Simulation summary

TaNbC2 (P-3m1) / GGA-PBE / DOS within ~0.2 eV of E_F 0.450 states/eV per atom / average Fermi velocity 4.209 10⁵ m/s
NiAs-type NiTe (P6_3/mmc) / WC+SOC (remark: doubtful) / DOS within ~0.2 eV of E_F 0.531 states/eV per atom
IrO2 (P4_2/mnm) / GGA-PBE / DOS within ~0.2 eV of E_F 0.516 states/eV per atom
Ti2AlC MAX phase, +3% biaxial strain in the (0001) plane, other dimensions held / WC / DOS within ~0.2 eV of E_F 0.331 states/eV per atom
rock-salt ZrN, at 2.5 GPa / r2SCAN meta-GGA / DOS within ~0.2 eV of E_F 0.320 states/eV per atom / average Fermi velocity 10.56 10⁵ m/s / unscreened plasma energy averaged over polarisation directions 8.974 eV / directionally averaged resistivity–mean free path product 6.637 10⁻¹⁶ Ω m² [experiment: ZrN (Fm-3m): plasma energy = 8.07 eV (at room temperature, by spectroscopic ellipsometry, on an epitaxial film)]
ZrNbMo2 (Fm-3m) / GGA-PBEsol (remark: doubtful) / DOS within ~0.2 eV of E_F 1.051 states/eV per atom
Ti2CGe MAX phase (P6_3/mmc), +3% biaxial strain in the (0001) plane / GGA-PBEsol / DOS within ~0.2 eV of E_F 0.418 states/eV per atom / strain energy E_s 22.93 meV per atom / average in-plane stress (tensile positive) 9.135 GPa
alpha-Ti / r2SCAN meta-GGA / DOS within ~0.2 eV of E_F 0.903 states/eV per atom / average Fermi velocity 3.161 10⁵ m/s
Y2C (R-3m) / r2SCAN meta-GGA / DOS within ~0.2 eV of E_F 0.778 states/eV per atom / average Fermi velocity 2.338 10⁵ m/s / unscreened plasma energy averaged over polarisation directions 2.329 eV / Drude ħω_p (ab-plane component) 2.671 eV / ω_p ∥ c 1.419 eV / directionally averaged resistivity–mean free path product 21.25 10⁻¹⁶ Ω m²
LiIrGa2 (Fm-3m) / DFT-LDA / DOS within ~0.2 eV of E_F 0.379 states/eV per atom / average Fermi velocity 8.292 10⁵ m/s
LuAl2 (Fd-3m), on the lattice of LaAl2 / DFT-LDA / DOS within ~0.2 eV of E_F 0.622 states/eV per atom
hcp La (P6_3/mmc), -0.75% biaxial strain in the (10-10) plane / GGA-PBE / DOS within ~0.2 eV of E_F 1.912 states/eV per atom
B2 PdCu (Pm-3m), -1.5% biaxial strain in the (110) plane / GGA-PBEsol (remark: doubtful) / DOS within ~0.2 eV of E_F 0.679 states/eV per atom
RuNi (R-3m) / rSCAN / DOS within ~0.2 eV of E_F 1.194 states/eV per atom / average Fermi velocity 4.058 10⁵ m/s
AgCu2Sb (P-6m2) / GGA-PBEsol / DOS within ~0.2 eV of E_F 0.463 states/eV per atom / average Fermi velocity 8.488 10⁵ m/s / unscreened plasma energy averaged over polarisation directions 7.611 eV / Drude ħω_p (ab-plane component) 7.571 eV / ω_p ∥ c 7.690 eV / directionally averaged resistivity–mean free path product 7.928 10⁻¹⁶ Ω m²
Heusler LiAg2Sn / DFT-LDA / DOS within ~0.2 eV of E_F 0.221 states/eV per atom / average Fermi velocity 12.46 10⁵ m/s